First-principles data

compound; space group; case; method; remark; calculated band-gap energy [eV]; lab value
Sn4Te2S3Se3; P3m1; -; rVV10; doubtful: the gap is so narrow that the bands may be crossed or inverted; 0.10; -
Ga5BN6; P3m1; -; GAM; -; 2.29; -
tetragonal Mo2Ga; I4/mmm, No. 139; -; HSE06; -; 0.00; -
ZnGeN2; I-42d; -0.5% biaxial strain in the (001) plane; PBE0; -; 3.72; unstrained ZnGeN2 (Pna21): band gap = 3.4 eV (direct)
cubic silver tetracyanoborate (AgBC4N4); P-43m, No. 215; -; HSE06; -; 5.98; -
2H-copper aluminum dioxide; P63/mmc, No. 194; -4.5% [1-100] uniaxial strain, lateral dimensions fixed; LDA; -; 2.21; -
rhombohedral SbN9; R-3, No. 148; at a pressure of 8 GPa; HSE06+D3(BJ); -; 2.89; -
monoclinic copper germanium sulphide; -; +0.75% biaxial strain parallel to (001); HSE06; -; 1.33; unstrained Cu2GeS3 (Cc): band gap = 1.65 eV (powder, 295 K, quantum-efficiency edge)
K2CaI3Br; Cm; -; GW (G0W0 from r2SCAN); -; 6.07; -
Cu3Au-type MnNi3; -; -; HISS; -; 0.00; band gap = 0 eV (ordered fcc, metallic, no gap)
cubic MgTiPtZn; F-43m, No. 216; -; LDA; -; 0.00; -
InAl3P2Sb2; Cm; -2% biaxial strain in the (001) plane; r2SCAN; -; 1.05; -
orthorhombic PdAuAgIn; Pmmm, No. 47; -; HSE06; -; 0.00; -
RbK2ScCl6; R-3; -; vdW-DF3-opt1; -; 4.14; -
trigonal ordered In0.25Al0.75N; P3m1, No. 156; -; HSE06; -; 2.67; -
ZnSiN2; R3m; +2.25% shear strain between [1-100] and [0001]; r2SCAN; -; 1.13; -
rhombohedral KNaSe6At2; R3, No. 146; -; mTASK; -; 1.78; -
cubic RhNiZn2; Fm-3m, No. 225; -; HSE12; -; 0.00; -
rutile tin(IV) oxide; P42/mnm, No. 136; +0.75% biaxial strain parallel to (100); QSGW; -; 3.82; SnO2 (P42/mnm): band gap = 3.6 eV (n-type)
cubic PdAu2In; F-43m, No. 216; -; LDA (VWN); -; 0.00; -
trigonal CdHgBe4S6; P3m1, No. 156; -; r2SCANh; -; 1.48; -
rhombohedral Zr3SeS5; R3, No. 146; -; DSH+SOC; -; 1.68; -
tetragonal ordered Al0.5In0.5N; P-4m2, No. 115; +2% uniaxial deformation along [100]; PBEsol; -; 1.04; Al0.5In0.5N (alloy, wurtzite, P63mc): optical gap = 2.56 eV (film, sputtered on sapphire, degenerate n-type 10^20-10^21 cm-3, Burstein-Moss shifted)
wurtzite indium monoarsenide; -; -1.5% biaxial strain parallel to (0001); sX-LDA; -; 0.16; InAs (wurtzite, P63mc): band gap = 0.44 eV (nanostructure, 300 K, polarized photocurrent spectroscopy)
cubic ZrMnCoGe; F-43m, No. 216; +3% biaxial strain parallel to (001); r2SCAN+rVV10; doubtful: the gap is so narrow that the bands may be crossed or inverted; 0.12; -
triclinic RbCdIrIBr3Cl2; P1, No. 1; -; HSE06; -; 3.19; -
LaAu2ZnGa; I-4m2; -; PBEsol; -; 0.00; -
tetragonal CaZn4Te5; I-4m2, No. 119; -; r2SCAN; -; 1.66; -
Cd2Hg2ZnS5; R3m; -1.5% biaxial strain in the (0001) plane; DD-RSH-CAM; -; 1.44; -
tetragonal LiCd2InSe4; I-42m, No. 121; -; DD-r2SCANH; -; 2.56; -
monoclinic In2Te2BrI; Cm, No. 8; -; HSE06+D3; -; 2.04; -
rhombohedral ordered Cd0.5Zn0.5Se; R3m, No. 160; -1% biaxial strain parallel to (0001); DD-RSH-CAM; -; 1.93; unstrained Cd0.5Zn0.5Se (alloy, F-43m): band gap = 2.1 eV (experimental value quoted from Adachi's 2009 compilation)